Computed values

| Crystal | Symmetry | Case | measured | Theory | Remark | Atomic volume [A^3/atom] |
|---|---|---|---|---|---|---|
| lanthanum yttrium oxide (LaYO3) | P-6m2 | - | - | LDA | - | 19.8 |
| uranium bismuth telluride (UBiTe) | P4/nmm | - | - | GGA-PBEsol | - | 28.1 |
| intermetallic WMo5Al2 | P-4m2 | - | - | GGA-PBEsol | - | 14.9 |
| niobium rhenium telluride (Nb2ReTe6) | C2/m | - | - | rev-vdW-DF2 | - | 26.2 |
| TaTi2 | Fd-3m | - | - | MS-B86bl | - | 17.4 |
| C2H6Mg | P21/c | - | - | vdW-DF3-opt2 | - | 8.4 |
| CdH12TeO9 | R3 | at 1.5 GPa | - | HSE06 | - | 9.3 |
| Mg2ZnS2Te | Cmc21 | - | - | HSE06 | - | 24.7 |
| AgCuTeO4 | I-4 | - | - | MACE-MPA-0 (machine-learned potential) | doubtful: it relaxed to a cell whose proportions differ from the given one's by over 8% | 16.6 |
| BiPOS2 | P4/nmm | at 2 GPa | - | rev-vdW-DF2 | - | 17.7 |
| Ba2ZnAl | Imm2 | - | - | GGA-PBEsol | - | 30.7 |
| Cd7S3SeTe3 | R3m | - | - | r²SCAN | - | 24.0 |
| Pb3O4 | Pbam | - | Pb3O4 (P42/mbc): volume = 18.20 Å³/atom (293 K, diffraction) | r2SCAN+rVV10 | - | 16.5 |
| yttrium nitride (Y4N3) | R-3m | at 8 GPa | - | GGA-PBEsol | - | 15.9 |
| B3N2P | Fmm2 | - | - | PET-OMat-S+D3(BJ) (machine-learned potential) | - | 11.3 |
| GeC | P3m1 | - | - | r²SCAN | doubtful: the cell isn't fully relaxed | 11.9 |
| PSb2Te4 | R-3m | - | - | LDA | - | 28.4 |
| magnesium mercury zinc telluride (MgHg2ZnTe4) | P-4m2 | - | - | r2SCAN+rVV10+SOC | - | 32.5 |
| intermetallic Ag3Rh3Ni6Al4 | Cm | - | - | r²SCAN | - | 13.0 |
| Sr2TeBr2 | R-3m | - | - | HSE06+D3 | - | 37.7 |
| lithium copper chloride (Li2CuCl3) | I4/mmm | - | - | r²SCAN | - | 16.5 |
| barium cadmium selenide (Ba2CdSe3) | Pnma | - | volume = 30.79 Å³/atom (diffraction) | GGA-PBEsol | - | 30.3 |
| InGaAl4As4P2 | Cm | - | - | r²SCAN | - | 22.9 |
| HfZr3S6Se2 | P3m1 | - | - | r2SCAN+rVV10 | - | 23.7 |
| cesium calcium zinc sulfide (Cs2CaZn2S4) | C2/m | - | - | HSE06 | - | 27.0 |
| palladium lead phosphide (Pd5PbP) | P4/mmm | - | - | GGA-PBEsol | - | 15.7 |
| silver nickel lead oxide (Ag2NiPbO4) | P2/m | - | - | CHGNet 0.3.0 (machine-learned potential) | not the ground state | 14.7 |
| titanium niobium tantalum carbide (TiNb2TaC4) | P2/m | - | - | MACE-MPA-0 (machine-learned potential) | - | 11.0 |
| mercury fluoride (HgF) | I4/mmm | at 1 GPa | HgF (I4/mmm) at ambient pressure: volume = 18.25 Å³/atom (diffraction) | PET-OMat-S+D3(BJ) (machine-learned potential) | - | 18.6 |
| C6H7FO3 | P1 | at 2 GPa | C6H7FO3 (P1) at ambient pressure: volume = 8.39 Å³/atom (150 K, diffraction) | PET-OMat-S+D3(BJ) (machine-learned potential) | - | 7.5 |
| calcium technetium fluoride (CaTcF6) | P312 | - | - | GAM | - | 15.4 |
| NbMo2SiC4 | P3m1 | P3m1 order with 40% unlike pairs | - | r²SCAN | - | 12.5 |